Simulation summary

Within GGA-PBE, Fe3Co4Ni5 (Pmmm) is found to have a length of lattice vector a of 3.533 Å, a cell length b of 3.579 Å, a unit-cell edge length c of 10.54 Å, a crystallographic density Dx of 8.680 g/cm^3 and a mean nearest-neighbor separation of 2.488 Å.

Within GGA-PBE, ordered Sn0.2Si0.3Ge0.5 (R3m, no. 160) (-1.5% strain applied along the [0001] axis) is found to have a length of lattice vector a of 4.148 Å, a unit-cell edge length c of 50.00 Å, a crystallographic density Dx of 4.580 g/cm^3, a mean nearest-neighbor separation of 2.463 Å, a shortest Sn–X distance (X in the first shell) of 2.592 Å and a first-shell Sn bond distance (max.) of 2.656 Å.

gamma-SnF2 (P4_12_12, no. 92) was studied in GGA-PBEsol (remark: doubtful), where its length of lattice vector a equals 5.049 Å.

CsTlBrF2 (Imm2) was studied in GGA-PBE, where its length of lattice vector a equals 7.944 Å, its cell length b equals 9.753 Å, its unit-cell edge length c equals 7.595 Å, its crystallographic density Dx equals 5.138 g/cm^3 and its mean nearest-neighbor separation equals 2.560 Å.

Within GGA-PBE, BiAu5 (R32, no. 155) (+0.8% strain applied along the [1-100] axis) is found to have a length of lattice vector a of 5.500 Å, a unit-cell edge length c of 13.91 Å, a crystallographic density Dx of 16.47 g/cm^3, a mean nearest-neighbor separation of 2.902 Å, a shortest Au–X distance (X in the first shell) of 2.880 Å and a first-shell Au bond distance (max.) of 3.339 Å.

TiZrPb2O6 (P4/mmm, no. 123) (under 10 GPa pressure) was studied in GGA-PBE, where its length of lattice vector a equals 5.648 Å, its unit-cell edge length c equals 4.031 Å, its crystallographic density Dx equals 8.388 g/cm^3, its mean nearest-neighbor separation equals 2.135 Å, its shortest Ti–X distance (X in the first shell) equals 1.931 Å and its first-shell Ti bond distance (max.) equals 2.016 Å.

Ca6SiGeO2 (Imm2, no. 44) (+2.4% strain applied along the [100] axis) was studied in GGA-PBE, where its length of lattice vector a equals 6.847 Å, its cell length b equals 9.425 Å, its unit-cell edge length c equals 6.689 Å, its crystallographic density Dx equals 2.871 g/cm^3, its mean nearest-neighbor separation equals 2.525 Å and its shortest Ge–X distance (X in the first shell) equals 3.075 Å.

Within GGA-PBEsol, Sn3HfO8 (P2/m, no. 10) (under biaxial strain of +2.4% in the (001) plane) is found to have a length of lattice vector a of 4.906 Å, a cell length b of 3.283 Å, a unit-cell edge length c of 9.282 Å, a crystallographic density Dx of 7.361 g/cm^3, a mean nearest-neighbor separation of 2.072 Å and a shortest Hf–X distance (X in the first shell) of 2.082 Å.

Within r²SCAN, SnCd4S3Te2 (I4mm, no. 107) (under 1 GPa pressure) is found to have a length of lattice vector a of 4.136 Å, a unit-cell edge length c of 28.32 Å, a crystallographic density Dx of 6.305 g/cm^3, a mean nearest-neighbor separation of 2.666 Å, a shortest Te–X distance (X in the first shell) of 2.934 Å and a first-shell Te bond distance (max.) of 2.944 Å.

CoNiSi2 (Pmm2) was studied in GGA-PBEsol, where its length of lattice vector a equals 2.866 Å, its cell length b equals 3.290 Å, its unit-cell edge length c equals 4.705 Å, its crystallographic density Dx equals 6.504 g/cm^3 and its mean nearest-neighbor separation equals 2.337 Å.

Within GGA-PBEsol, Sn2NiAg5 (Pmm2, no. 25) is found to have a length of lattice vector a of 4.617 Å, a cell length b of 5.774 Å, a unit-cell edge length c of 5.152 Å, a crystallographic density Dx of 10.10 g/cm^3, a mean nearest-neighbor separation of 2.801 Å and a shortest Ag–X distance (X in the first shell) of 2.792 Å.

MnLiAsO4 (Pnma, no. 62) was studied in PBE+U, where its length of lattice vector a equals 10.90 Å, its cell length b equals 6.235 Å and its unit-cell edge length c equals 4.993 Å.

Within GGA-PBEsol, a 2D form of MoW2S4Se2 is found to have a length of lattice vector a of 3.185 Å, a cell length b of 16.54 Å, a mean nearest-neighbor separation of 2.422 Å, a thickness d from the bottommost to the topmost atom of 3.299 Å, a shortest W–X distance (X in the first shell) of 2.391 Å and a first-shell W bond distance (max.) of 2.518 Å.

Within r²SCAN, HfSi4CGe4 (R3m, no. 160) (under 5 GPa pressure) is found to have a length of lattice vector a of 3.488 Å, a unit-cell edge length c of 51.89 Å, a crystallographic density Dx of 5.408 g/cm^3, a mean nearest-neighbor separation of 2.231 Å, a shortest Hf–X distance (X in the first shell) of 2.671 Å and a first-shell Hf bond distance (max.) of 2.806 Å.

Within r²SCAN, beta-Fe2PO5 is found to have a length of lattice vector a of 5.341 Å, a unit-cell edge length c of 12.48 Å, a crystallographic density Dx of 4.152 g/cm^3, a mean nearest-neighbor separation of 1.726 Å, a shortest P–X distance (X in the first shell) of 1.529 Å and a first-shell P bond distance (max.) of 1.529 Å. In the lab, it shows a = 5.342, c = 12.485 Å (17 K, diffraction). In the lab, Fe2PO5 (α, Pnma) shows a density of 4.039 g/cm³ (single crystal).

Within GGA-PBEsol, a sheet of SnHfS2Se2 is found to have a length of lattice vector a of 3.651 Å, a cell length b of 6.456 Å, a mean nearest-neighbor separation of 2.589 Å and a thickness d from the bottommost to the topmost atom of 3.264 Å.

GaMn3N (Pm-3m, no. 221) (FM) was studied in GGA-PBE, where its length of lattice vector a equals 3.773 Å, its crystallographic density Dx equals 7.687 g/cm^3 and its mean nearest-neighbor separation equals 2.043 Å. Experimentally, GaMn3N (perovskite type, Pm-3m) has a = 3.903 Å (powder, 293 K).

Within GGA-PBE, CuCo5 (P-3m1, no. 164) (under biaxial strain of -0.8% in the (0001) plane) is found to have a length of lattice vector a of 2.473 Å, a unit-cell edge length c of 12.38 Å, a crystallographic density Dx of 9.069 g/cm^3, a mean nearest-neighbor separation of 2.462 Å, a shortest Cu–X distance (X in the first shell) of 2.473 Å and a first-shell Cu bond distance (max.) of 2.577 Å.

AlGaAsP (Pmm2, no. 25) (under 1.5 GPa pressure) was studied in GGA-PBEsol, where its length of lattice vector a equals 3.908 Å, its cell length b equals 3.911 Å, its unit-cell edge length c equals 5.526 Å, its crystallographic density Dx equals 3.983 g/cm^3, its mean nearest-neighbor separation equals 2.379 Å and its shortest P–X distance (X in the first shell) equals 2.365 Å.

Ta2HfV2C5 (Immm, no. 71) (under biaxial strain of -1.6% in the (010) plane) was studied in r²SCAN, where its length of lattice vector a equals 3.056 Å, its cell length b equals 4.437 Å, its unit-cell edge length c equals 15.20 Å, its crystallographic density Dx equals 11.32 g/cm^3, its mean nearest-neighbor separation equals 2.121 Å and its shortest Ta–X distance (X in the first shell) equals 2.143 Å.

Within r²SCAN, Rb12IClBr10 (C2/m, no. 12) (under 4.5 GPa pressure) is found to have a length of lattice vector a of 17.50 Å, a cell length b of 7.825 Å, a unit-cell edge length c of 11.05 Å, a crystallographic density Dx of 4.593 g/cm^3, a mean nearest-neighbor separation of 3.346 Å and a shortest I–X distance (X in the first shell) of 3.462 Å.

Nb3Ni4C7 (Cmcm) was studied in GGA-PBE, where its length of lattice vector a equals 3.915 Å, its cell length b equals 16.95 Å and its unit-cell edge length c equals 8.081 Å.

VTiGeSi3 (C2, no. 5) (-0.8% strain applied along the [001] axis) was studied in GGA-PBE, where its length of lattice vector a equals 4.755 Å, its cell length b equals 8.247 Å, its unit-cell edge length c equals 4.841 Å, its crystallographic density Dx equals 5.103 g/cm^3, its mean nearest-neighbor separation equals 2.516 Å and its shortest Ti–X distance (X in the first shell) equals 2.529 Å.

Fe2CrHf (P4/mmm, no. 123) (-1.2% strain applied along the [001] axis) was studied in GGA-PBEsol, where its length of lattice vector a equals 2.811 Å, its unit-cell edge length c equals 6.387 Å, its crystallographic density Dx equals 11.26 g/cm^3, its mean nearest-neighbor separation equals 2.466 Å, its shortest Hf–X distance (X in the first shell) equals 2.750 Å and its first-shell Hf bond distance (max.) equals 2.811 Å.